PBE predicts that Cr2Nb2C3Sn (P63/mmc) has a cell length a of 3.141 angstrom and a unit cell dimension c of 23.16 angstrom.
PBE gives intermetallic Lu4Co7Ni3Ga4 (R-3m) a cell length a of 5.110 angstrom and a unit cell dimension c of 34.77 angstrom.
PBEsol gives Pd2Ni2GeSi3 (Pm) (+0.75% biaxial strain in the (001) plane) a cell length a of 5.449 angstrom, a unit-cell parameter b of 3.432 angstrom, a unit cell dimension c of 5.837 angstrom, a density of 7.410 g/cm^3, an average nearest-neighbor distance of 2.349 angstrom and a d_min(Ge–first shell) of 2.333 angstrom.
PBE+D3(BJ) predicts that MoNbSe3S (P3m1) ((0001) biaxial strain, ε = -1.5%) has a cell length a of 3.273 angstrom, a unit cell dimension c of 12.49 angstrom, a density of 6.562 g/cm^3, an average nearest-neighbor distance of 2.508 angstrom, a d_min(S–first shell) of 2.445 angstrom and a largest S–ligand distance in the first coordination shell of 2.445 angstrom.
r2SCAN+D3(BJ) predicts that tantalum molybdenum sulfide (TaMo3S8) (P-6m2) ((0001) biaxial strain, ε = -1%) has a cell length a of 3.177 angstrom, a unit cell dimension c of 24.66 angstrom, a density of 5.588 g/cm^3, an average nearest-neighbor distance of 2.409 angstrom, a d_min(Ta–first shell) of 2.433 angstrom and a largest Ta–ligand distance in the first coordination shell of 2.433 angstrom.
PBE predicts that ordered AlAs0.5Sb0.5 (R3m) has a cell length a of 4.230 angstrom, a unit cell dimension c of 20.77 angstrom, a density of 3.879 g/cm^3, an average nearest-neighbor distance of 2.542 angstrom, a d_min(Sb–first shell) of 2.637 angstrom and a largest Sb–ligand distance in the first coordination shell of 2.689 angstrom.
In the lab, NbS2 (P-3m1) shows a = 3.42, c = 5.938 Å (film, 293 K, synchrotron powder XRD). In the lab, NbS2 (phase not stated) shows a density of 4.4 g/cm³. PBE+D3(BJ) predicts that niobium disulfide (NbS2) (P-3m1) has a cell length a of 3.321 angstrom, a unit cell dimension c of 5.731 angstrom, a density of 4.764 g/cm^3 and an average nearest-neighbor distance of 2.469 angstrom.
PBE predicts that indium gallium oxide (InGaO3) (R32) ((0001) biaxial strain, ε = -0.75%) has a cell length a of 5.305 angstrom, a unit cell dimension c of 14.22 angstrom, a density of 6.687 g/cm^3, an average nearest-neighbor distance of 2.051 angstrom, a d_min(O–first shell) of 1.999 angstrom and a largest O–ligand distance in the first coordination shell of 2.107 angstrom.
PBEsol predicts that cubic spinel Rh2CuO4 has a cell length a of 8.512 angstrom, a density of 7.179 g/cm^3, an average nearest-neighbor distance of 2.015 angstrom, a d_min(Cu–first shell) of 2.006 angstrom and a largest Cu–ligand distance in the first coordination shell of 2.006 angstrom.
r²SCAN predicts that BiPbSbTe4 (I-4m2) (at p = 1 GPa) has a cell length a of 6.250 angstrom, a unit cell dimension c of 12.56 angstrom, a density of 7.094 g/cm^3, an average nearest-neighbor distance of 3.092 angstrom, a d_min(Te–first shell) of 3.083 angstrom and a largest Te–ligand distance in the first coordination shell of 3.191 angstrom.
PBE gives scandium lutetium oxide (ScLuO3) (P3m1) a cell length a of 3.484 angstrom, a unit cell dimension c of 5.715 angstrom, a density of 7.404 g/cm^3, an average nearest-neighbor distance of 2.159 angstrom, a d_min(Sc–first shell) of 2.058 angstrom and a largest Sc–ligand distance in the first coordination shell of 2.128 angstrom.
PBE gives scandium indium aluminum oxide (Sc2InAlO6) (R3) a cell length a of 5.268 angstrom, a unit cell dimension c of 14.17 angstrom, a density of 4.794 g/cm^3, an average nearest-neighbor distance of 1.996 angstrom, a d_min(Al–first shell) of 1.918 angstrom and a largest Al–ligand distance in the first coordination shell of 2.004 angstrom.
PBEsol predicts that iridium molybdenum oxide (IrMoO5) (Amm2) has a cell length a of 3.754 angstrom, a unit-cell parameter b of 3.905 angstrom, a unit cell dimension c of 12.34 angstrom, a density of 6.759 g/cm^3, an average nearest-neighbor distance of 1.882 angstrom and a d_min(Ir–first shell) of 1.877 angstrom.
PBE predicts that ordered PtGe0.5Si0.5 (Pmn2_1) ((010) biaxial strain, ε = +0.75%) has a cell length a of 3.682 angstrom, a unit-cell parameter b of 5.750 angstrom, a unit cell dimension c of 6.128 angstrom, a density of 12.56 g/cm^3, an average nearest-neighbor distance of 2.476 angstrom and a d_min(Ge–first shell) of 2.517 angstrom.
LDA gives La3LuO6 (Cm) a cell length a of 13.37 angstrom, a unit-cell parameter b of 3.836 angstrom, a unit cell dimension c of 6.555 angstrom, a density of 7.752 g/cm^3, an average nearest-neighbor distance of 2.279 angstrom and a conventional-cell β of 118.8 deg.
r²SCAN gives Ta8CN7 (Pm) (-3% uniaxial strain along [100]) a cell length a of 5.449 angstrom, a unit-cell parameter b of 6.551 angstrom, a unit cell dimension c of 5.785 angstrom, a density of 12.52 g/cm^3, an average nearest-neighbor distance of 2.036 angstrom and a d_min(N–first shell) of 1.986 angstrom.
PBEsol gives Co3Cu3Sn2 (Pmm2) (-2.25% uniaxial strain along [010]) a cell length a of 4.269 angstrom, a unit-cell parameter b of 5.215 angstrom, a unit cell dimension c of 4.610 angstrom, a density of 9.786 g/cm^3, an average nearest-neighbor distance of 2.551 angstrom and a d_min(Co–first shell) of 2.522 angstrom.
PBEsol gives zirconium titanium molybdenum nitride (ZrTi2MoN4) (R3m) ((10-10) biaxial strain, ε = +3.6%) a cell length a of 3.009 angstrom, a unit cell dimension c of 31.03 angstrom, a density of 6.727 g/cm^3, an average nearest-neighbor distance of 2.133 angstrom, a d_min(N–first shell) of 2.093 angstrom and a largest N–ligand distance in the first coordination shell of 2.286 angstrom.
r2SCAN+D3(BJ) gives TaW3S8 (Pmm2) (+2% biaxial strain in the (010) plane) a cell length a of 3.274 angstrom, a unit-cell parameter b of 12.19 angstrom, a unit cell dimension c of 5.677 angstrom, a density of 7.247 g/cm^3, an average nearest-neighbor distance of 2.427 angstrom and a d_min(W–first shell) of 2.418 angstrom.
PBE+U gives barium chromium aluminum oxide (Ba2CrAlO5) (Imma) a cell length a of 5.782 angstrom, a unit-cell parameter b of 15.01 angstrom and a unit cell dimension c of 5.983 angstrom.
In the lab, unstrained MnPO4 (purpurite, Pnma) shows a density of 3.4 g/cm³. PBE predicts that MnPO4 (Cmcm) (-2% biaxial strain in the (001) plane) has a cell length a of 5.182 angstrom, a unit-cell parameter b of 7.648 angstrom, a unit cell dimension c of 6.620 angstrom, a density of 3.795 g/cm^3, an average nearest-neighbor distance of 1.599 angstrom and a d_min(P–first shell) of 1.536 angstrom.
PBEsol gives indium aluminum gallium oxide (In2AlGaO6) (R3) ((0001) biaxial strain, ε = -2%) a cell length a of 5.105 angstrom, a unit cell dimension c of 13.82 angstrom, a density of 6.746 g/cm^3, an average nearest-neighbor distance of 1.939 angstrom, a d_min(Ga–first shell) of 1.928 angstrom and a largest Ga–ligand distance in the first coordination shell of 2.073 angstrom.
PBEsol predicts that LuRuB (P-62m) (+2% biaxial strain in the (0001) plane) has a cell length a of 6.687 angstrom, a unit cell dimension c of 3.247 angstrom, a density of 11.37 g/cm^3, an average nearest-neighbor distance of 2.470 angstrom, a d_min(Ru–first shell) of 2.305 angstrom and a largest Ru–ligand distance in the first coordination shell of 2.903 angstrom.
When In2Pt (Fm-3m) is measured, a = 6.35 Å (C1 (fluorite or antifluorite type)) and the density is 10.94 g/cm³ (damiaoite). PBE predicts that CaF2-type In2Pt has a cell length a of 6.479 angstrom, a density of 10.37 g/cm^3 and an average nearest-neighbor distance of 2.806 angstrom.